Computed values

Formula  Space group  Case  Method  Remark  Result  experiment
NbVAu₂  P4/mmm  -  PBEsol  -  D(E) averaged from about 0.4 eV below to about 0.4 eV above EF 1.015 states/eV per atom; highest zone-center phonon frequency of the computed cell 216.2 1/cm; enthalpy of mixing ΔH_mix from the P4/mmm end members NbAu and VAu 10.96 meV/atom  -
Sc6SiGeC2  Fm-3m  +1.6% biaxial strain in the (001) plane, other dimensions held  PBEsol  -  D(E) averaged from about 0.2 eV below to about 0.2 eV above EF 0.477 states/eV per atom; energy relative to the unstrained structure 7.913 meV/atom; average in-plane stress (σxx + σyy)/2 (tensile > 0) 4.481 GPa  -
Li₂LaYTe₄  P2/m  -  PBEsol  without LO-TO splitting  ω_max(Γ) 230 1/cm  -
Lu₂CuAl₃  P3m1  -  r2SCAN  -  D(E) averaged from about 0.2 eV below to about 0.2 eV above EF 0.371 states/eV per atom; isotropically averaged Drude plasma energy 3.342 eV; ħω_p,ab 3.849 eV; free-carrier plasma energy in the c direction 1.968 eV; ρ × λ (directional average) 23.50 10⁻¹⁶ Ω m²; (ρλ)_ab 18.63 10⁻¹⁶ Ω m²  -
AgAuSe2  C2/m  -  vdW-DF  doubtful: it relaxed to a cell whose proportions differ from the given one's by over 8%; without LO-TO splitting  ω_max(Γ) 199 1/cm  -
Re₃Ga  Fm3̄m  on the lattice of Mn3Ga  PET-OMat-S (machine-learned potential)  without LO-TO splitting  ω_max(Γ) 300 1/cm  -
AlSnSe₂  I4/mcm  -  r2SCAN  -  mass per unit volume 4.756 g/cm^3; average nearest-neighbor distance 2.586 Å; a 8.242 Å; lattice parameter c 6.242 Å; mean separation ⟨d⟩ between selenium and its 2 closest neighbors 2.413 Å  -
TaPt₂  I4/mmm  -  PET-MAD-S 1.6 (machine-learned potential)  without LO-TO splitting  ω_max(Γ) 183 1/cm  -
TiNbGaAl  Pmmm  +2% biaxial strain in the (100) plane, other dimensions held  PET-OMat-S (machine-learned potential)  -  energy relative to the unstrained structure 11.06 meV/atom; average in-plane stress (σxx + σyy)/2 (tensile > 0) 5.069 GPa  -
RhSi₂  Fm3̄m  -  PET-OMAD-S (machine-learned potential)  -  formation enthalpy -0.57 eV/atom  -
SrCaNI  P6₃mc  -  r2SCAN  doubtful  hole effective mass (harmonic mean over directions) 5.463 m_0  -
Y₃ScC₂  R3̄m  -  MS-B86bl  -  D(E) averaged from about 0.4 eV below to about 0.4 eV above EF 0.712 states/eV per atom; enthalpy of mixing ΔH_mix from the R3̄m end members Y₂C and Sc₂C 18.12 meV/atom  -
YLu₅Al₂O₂  I4/mmm  -  r2SCAN  -  computed bandgap 0.00 eV  -
GeIBr  C2/m  -  HSE06  -  computed smallest direct gap 2.737 eV  -
CaGe  Cmcm  -  r2SCAN+SOC  -  volume 24.6 Å³/atom  -
K₂LiAs  R3m  -  r2SCAN  -  formation enthalpy -0.53 eV/atom  -
Li₄AgAu₃S₄  C2/m  -  PBEsol  -  a 12.44 Å; b lattice parameter 6.697 Å; lattice parameter c 6.046 Å; mass per unit volume 6.369 g/cm^3; average nearest-neighbor distance 2.357 Å; interaxial angle β in the conventional cell 117.8 deg  -
Cu₂InGaS₄  I4̄  -  PBEsol  -  volume 19.5 Å³/atom  -
AgNaSn2Cl6  R3  -  PET-MAD-S 1.6 (machine-learned potential)  -  formation enthalpy -1.23 eV/atom  -
AlNb₂W₃  P4/mmm  -  SCAN+rVV10  -  computed bandgap 0.00 eV  -
NaLaSeS  C2/m  -  r2SCAN  -  mean separation ⟨d⟩ between selenium and its 6 closest neighbors 3.037 Å; mean separation ⟨d⟩ between sulfur and its 6 closest neighbors 2.971 Å  -
RbFeF6  R-3m  on the lattice of RbRuF6  r2SCAN  without LO-TO splitting  ω_max(Γ) 677 1/cm  -
PCl₃  P6₃  at 0.5 GPa  rVV10  -  computed bandgap 3.55 eV  -
Hg₂Zn₃S₂Te₃  R3m  -  PBEsol  -  volume 26.8 Å³/atom  -
HfTi₂S₃Se₃  P3m1  -  rVV10  -  formation enthalpy -1.32 eV/atom  -
CsHS  R3m  -  optPBE-vdW  -  volume 30.9 Å³/atom  -
PdNi₃Si₄  Amm2  -  r2SCAN+rVV10  -  volume 12.0 Å³/atom  -
Co₄Ni₅PtCu₂  I4/mmm  -  PBEsol  -  enthalpy of mixing ΔH_mix from the P4/mmm end members Co₂Pt₃Cu and Co₂Ni₃Cu -0.827 meV/atom; ν (Hill average) 0.293; longitudinal sound speed in the polycrystalline material 5.862 km/s; polycrystalline transverse sound velocity 3.174 km/s; elastic Debye temperature θD 474.4 K  -
Sc₄PS₃  Pm3̄m  -  LAK  -  computed bandgap 0.00 eV  -
AgAlO2  P63/mmc  -1.5% biaxial strain in the (11-20) plane  M06-2X  -  computed bandgap 6.67 eV  unstrained AgAlO2 (Pna21): band gap 2.83 eV
InAl₃P₃As  P3m1  -  MACE-MPA-0 (machine-learned potential)  -  lowest Γ-point phonon frequency excluding acoustic modes (imaginary reported as negative) 56.80 1/cm  -
Cd₅ZnSeS₃Te₂  Cm  -3% biaxial strain in the (010) plane, other dimensions held  HSE06  without LO-TO splitting  ω_max(Γ) 315 1/cm  -